Simulation summary

r²SCAN gives Sb(Te) (site 2 of 2) in ordered Cd₀.₅Hg₀.₅Se₀.₂₅Te₀.₇₅ in Amm2 (1 of 12 replaced) a lattice parameter along the a axis of 4.543 Å, a cell length b of 9.147 Å, a lattice constant c of 12.97 Å, an average distance from the dopant site to its 4 nearest neighbors of 2.731 Å and a relative change in volume per atom of -0.264 %.
GGA-PBEsol predicts that chromium ruthenium iron germanide (CrRuFeGe) in R3m has a lattice parameter along the a axis of 4.104 Å and a lattice constant c of 10.02 Å.
r²SCAN predicts that Ni substituting for Pd in PdCu4 in C2/m (1 in 6) has a lattice parameter along the a axis of 8.109 Å, a cell length b of 3.657 Å, a lattice constant c of 5.728 Å, an average distance from the dopant site to its 12 nearest neighbors of 2.530 Å and a relative change in volume per atom of -1.333 %.
r2SCAN+D3(BJ) predicts that ordered SnS₁.₂₅Te₀.₇₅ in Pm has a lattice parameter along the a axis of 6.593 Å, a cell length b of 3.828 Å and a lattice constant c of 12.80 Å.
GGA-PBEsol predicts that N substituting for O (next to 1 Ru and 2 W) in RuWO5 in Amm2 (under -0.75% of biaxial strain in the (100) plane (on the ordered crystal's own axes), 5% N) has a lattice parameter along the a axis of 3.738 Å, a cell length b of 3.880 Å, a lattice constant c of 12.20 Å, an average distance from the dopant site to its 3 nearest neighbors of 1.961 Å and a relative change in volume per atom of 0.050 %.
r²SCAN predicts that Ag substituting for Ti in HfTiMoSi6 in P2 (1 in 4) has a lattice parameter along the a axis of 4.753 Å, a cell length b of 6.600 Å, a lattice constant c of 4.765 Å, an average distance from the dopant site to its 10 nearest neighbors of 2.796 Å and a relative change in volume per atom of 0.806 %.
r²SCAN gives C(N) (next to 1 Ga and 3 In) in indium gallium nitride (In₂GaN₃) in C222₁ (1 of 12 replaced) a lattice parameter along the a axis of 4.847 Å, a cell length b of 14.57 Å, a lattice constant c of 4.812 Å, an average distance from the dopant site to its 4 nearest neighbors of 2.127 Å and a relative change in volume per atom of 0.784 %.
r²SCAN predicts that Sr₂CuO₂Cl₂ (strontium copper oxychloride) in I4/mmm has a lattice parameter along the a axis of 3.954 Å and a lattice constant c of 15.83 Å. In experiments on it, a = 3.97 Å.
r²SCAN predicts that V₄CP₂N in P3̄m1 has a lattice parameter along the a axis of 3.060 Å and a lattice constant c of 10.82 Å.
r²SCAN gives CoFe in P-3m1 a lattice parameter along the a axis of 4.007 Å and a lattice constant c of 9.826 Å.
r²SCAN predicts that In substituting for Al (site 1 of 6) in RuCu3Al6 in P3m1 (1 in 18) has a lattice parameter along the a axis of 4.138 Å, a lattice constant c of 10.16 Å, an average distance from the dopant site to its 11 nearest neighbors of 2.822 Å and a relative change in volume per atom of 1.571 %.
r²SCAN gives As(S) (site 3 of 3) in a sheet of In₂S₃ (indium sulfide) (1 of 12 replaced) a lattice parameter along the a axis of 3.952 Å, a cell length b of 6.392 Å, a vertical distance between the top and bottom atoms of 7.866 Å, an average distance from the dopant site to its 3 nearest neighbors of 2.910 Å and a relative change in area per atom of -0.168 %.
r²SCAN predicts that Ba2SrCa in P4/mmm has a lattice parameter along the a axis of 6.869 Å and a lattice constant c of 4.875 Å.
GGA-PBEsol predicts that the Y-Ni-Sn-Al compound YNi₄SnAl₂ in C2/m (remark: doubtful: the k-mesh, or the interpolation on it, may be too coarse) has a lattice parameter along the a axis of 7.054 Å and a cell length b of 4.061 Å.
r²SCAN gives NbAs₂ (niobium diarsenide) in C2/m a lattice parameter along the a axis of 9.372 Å, a cell length b of 3.420 Å and a lattice constant c of 7.846 Å. Experiment gives it a = 9.354, b = 3.381, c = 7.799 Å (on the paper's own axes).
GGA-PBEsol gives T′-lanthanum cuprate a lattice parameter along the a axis of 3.961 Å, a lattice constant c of 12.49 Å, a density ρ of 6.868 g cm⁻³, a mean NN distance of 2.193 Å and a mean nearest-neighbour (NN) distance of lanthanum for a coordination number of 4 of 2.353 Å. In the lab, it shows a = 3.77, c = 13.25 Å (K2NiF4 type). In the lab, La2CuO4 (Cmce) shows a density of 7.03 g/cm³ (single crystal, annealed in N2).
r²SCAN predicts that ordered HgSe₀.₅Te₀.₅ in I4̄2d has a lattice parameter along the a axis of 6.395 Å and a lattice constant c of 12.73 Å.
GGA-PBEsol predicts that barium tin oxide (BaSn₂O₃) in C2 has a lattice parameter along the a axis of 10.63 Å, a cell length b of 5.803 Å and a lattice constant c of 8.078 Å.
r²SCAN gives the Co-Ga-Al compound CoGa₂Al₆ in P6̄2m a lattice parameter along the a axis of 6.833 Å, a lattice constant c of 3.467 Å, a density ρ of 4.267 g cm⁻³, a mean NN distance of 2.484 Å and a shortest interatomic distance of 2.417 Å.
r²SCAN gives the Zr-In compound ZrIn₆ in Fm3̄m a lattice parameter along the a axis of 8.905 Å.
r²SCAN gives aluminum phosphide (AlP₃) in R3̄m a lattice parameter along the a axis of 7.140 Å, a lattice constant c of 9.316 Å, a density ρ of 2.905 g cm⁻³, a mean NN distance of 2.274 Å and a shortest interatomic distance of 2.202 Å.
r²SCAN gives Cd(Al) (next to 3 As and 1 P) in Al₂BPAs₂ in P3m1 (1 of 8 replaced) a lattice parameter along the a axis of 3.740 Å, a lattice constant c of 9.578 Å, an average distance from the dopant site to its 4 nearest neighbors of 2.521 Å and a relative change in volume per atom of 0.999 %.
r²SCAN gives Si substituting for N in B2NP in P-4m2 (1 in 16) a lattice parameter along the a axis of 2.924 Å, a lattice constant c of 8.257 Å, an average distance from the dopant site to its 4 nearest neighbors of 1.954 Å and a relative change in volume per atom of 2.450 %.
GGA-PBEsol predicts that ErRu2Si2 in I4/mmm has a lattice parameter along the a axis of 4.137 Å, a lattice constant c of 9.492 Å, a density ρ of 8.701 g cm⁻³, a mean NN distance of 2.514 Å and a shortest interatomic distance of 2.355 Å. As measured, it has a = 4.026, c = 9.813 Å (diffraction).